## AuBiTe<sub>2</sub> in P3m1
WC results
density of states within about 0.2 eV of the Fermi energy: 0.291 states/eV per atom
average v<sub>F</sub>: 4.783 10⁵ m/s

## TaNb3Co8 in R3m
DFT-PBE results
net magnetization: 0.12 μB/atom

## CsKMgSe2 in P-4m2, at 3 GPa
DFT-PBEsol results
mean atomic volume: 30.4 Å3/atom

## wurtzite indium antimonide, biaxial ε<sub>∥</sub> = +0.5%, (11-20) plane
PBE+D3(BJ) results
calculated energy band gap: 0.00 eV
experiment: unstrained InSb (zincblende, F-43m): band gap = 0.18 eV (298 K)

## InGaSe3, sheet
DFT-PBEsol results
remark: doubtful
CBM depth below vacuum: 5.70 eV

## Hg<sub>2</sub>Se<sub>3</sub>TeZn<sub>2</sub> in Pm, uniaxial strain ε = -1.2% along [100]
DFT (LDA) results
mean atomic volume: 26.4 Å3/atom

## Pb<sub>4</sub>SSe<sub>2</sub>Te in R3m, biaxial ε<sub>∥</sub> = +0.5%, (0001) plane
DFT-PBE results
remark: doubtful
CBM effective mass: 0.13 m0

## orthorhombic Ag<sub>3</sub>Sn
SevenNet-l3i5 (machine-learned potential) results
mean atomic volume: 19.5 Å3/atom
experiment: volume = 18.49 Å³/atom (diffraction)

## Ag<sub>2</sub>BaGa in R-3m, biaxial ε<sub>∥</sub> = +1.5%, (0001) plane
DFT-PBEsol results
calculated energy band gap: 0.00 eV

## hcp hafnium
WC results
density of states within about 0.2 eV of the Fermi energy: 0.820 states/eV per atom

## GaO<sub>7</sub>ScSi<sub>2</sub> in C2, cell parameters taken from ScInSi<sub>2</sub>O<sub>7</sub>
DFT-PBEsol results
avg. NN distance r<sub>NN</sub>: 1.731 Å
mean Ga-site bond distance (CN = 6): 2.073 Å

## Ge<sub>3</sub>O<sub>8</sub>Pb<sub>5</sub> in Cm, biaxial ε<sub>∥</sub> = -2%, (010) plane
HSE06@PBE results
calculated lowest direct bandgap: 1.708 eV

## TaN in P-62m
DFT-PBEsol results
mean atomic volume: 11.2 Å3/atom
experiment: volume = 11.34 Å³/atom (diffraction)

## Ag<sub>5</sub>Au<sub>3</sub> in Pm, uniaxial strain ε = +2% along [100]
DFT-PBEsol results
mean atomic volume: 16.8 Å3/atom

## Ge<sub>2</sub>N<sub>4</sub>Si in I-42d
HSE06@PBE results
calculated lowest direct bandgap: 4.215 eV

## In<sub>2</sub>N<sub>7</sub>Sc<sub>5</sub> in I4/mmm, under an applied pressure of 9 GPa
DFT-PBEsol results
remark: doubtful: the gap is so narrow that the bands may be crossed or inverted
calculated energy band gap: 0.04 eV